A neutral O vacancy (next to 1 Hf and 2 Ti) in Hf2TiVO8 (Pmmm) (36-atom cell) was studied in DFT-HSE06 (remark: doubtful: the moment doesn't fit the electron count, so bands are partly filled on this k-mesh), where its calculated largest gap near E_F equals 0.899 eV, its calculated HOMO-LUMO gap equals 0.000 eV, its total spin magnetic moment of the cell equals 4.333 μ_B and its maximum site-projected spin moment equals 1.504 μ_B.
Within DFT-HSE06, a neutral selenium vacancy defect (next to 6 Sn) in SrSn2Se3 (P-3m1, #164) (24-atom host supercell) is found to have a calculated largest gap near E_F of 1.043 eV and a calculated HOMO-LUMO gap of 1.043 eV.
Within vdW-DF, a sulfur dopant on a silicon site in β-magnesium silicide (on 1 of 16 sublattice sites) is found to have a calculated largest gap near E_F of 0.330 eV and a calculated HOMO-LUMO gap of 0.000 eV. Measurements on undoped Mg2Si (antifluorite, Fm-3m) find a band gap of 0.77 eV (0 K, indirect).
Within RS-DDH, a neutral Sn vacancy (6-fold site) in KNaSn2Cl6 (R3) (40-atom cell) (remark: doubtful) is found to have a calculated largest gap near E_F of 2.361 eV.
A beryllium dopant on a silicon site in α-cristobalite silica (on 1 of 8 sublattice sites) was studied in DFT-HSE06, where its calculated largest gap near E_F equals 4.627 eV, its calculated HOMO-LUMO gap equals 1.697 eV, its total spin magnetic moment of the cell equals 2 μ_B and its maximum site-projected spin moment equals 0.409 μ_B. In experiments on undoped SiO2 (quartz, P3121), the band gap is 9.0 eV (approximate).
A neutral lead-on-tin antisite in Mg2PbSnSe4 (Pmm2, #25) (32-atom host supercell) was studied in PBEsol0, where its calculated largest gap near E_F equals 1.839 eV and its calculated HOMO-LUMO gap equals 1.839 eV.
A bromine dopant on a fluorine site in K2TlGaF6 (R-3, #148) (on 1 of 18 sublattice sites) was studied in r2SCAN+rVV10, where its calculated largest gap near E_F equals 4.880 eV and its calculated HOMO-LUMO gap equals 4.880 eV.
Within HSE03, a neutral Pb interstitial in NaAuPbTe2 (P-1) (30-atom cell) is found to have a calculated largest gap near E_F of 0.628 eV and a calculated HOMO-LUMO gap of 0.628 eV.
Within DFT-HSE06, a neutral O interstitial in LaZrNO2 (Pnma) (40-atom cell) is found to have a calculated largest gap near E_F of 2.964 eV and a calculated HOMO-LUMO gap of 2.964 eV. Measurements on undoped LaZrNO2 (Pnma) find a band gap of 2.8 eV.
A neutral silicon-on-tin antisite (site 1 of 2) in Sn2Si5Ge7 (P1, #1) (28-atom host supercell) was studied in evGW@r2SCAN, where its calculated largest gap near E_F equals 0.953 eV and its calculated HOMO-LUMO gap equals 0.953 eV.
Within DFT (LDA), a neutral hydrogen interstitial in CsCd4P3 (P4/mmm, #123) (32-atom host supercell) is found to have a calculated largest gap near E_F of 0.410 eV and a calculated HOMO-LUMO gap of 0.000 eV.
SrPSe3 (P21/c, #14) was studied in DFT-HSE06, where its calculated largest gap near E_F equals 3.236 eV and its calculated HOMO-LUMO gap equals 3.236 eV.
orthorhombic magnesium germanium nitride was studied in evGW0@PBEsol, where its calculated largest gap near E_F equals 4.399 eV and its calculated HOMO-LUMO gap equals 4.399 eV. When MgGeN2 (Pna21) is measured, the band gap is 4.28 eV (film, optical transmittance).
A neutral aluminum vacancy defect in AuAlS2 (P42/m, #84) (32-atom host supercell) was studied in DFT-PBEsol, where its calculated largest gap near E_F equals 2.012 eV and its calculated HOMO-LUMO gap equals 0.097 eV.
Within HLE16, BaCoTaO5 (C2/c, #15) (remark: doubtful) is found to have a calculated largest gap near E_F of 0.543 eV.
Within B1WC, Li5HF4 (R-3m, #166) is found to have a calculated largest gap near E_F of 6.499 eV and a calculated HOMO-LUMO gap of 6.499 eV.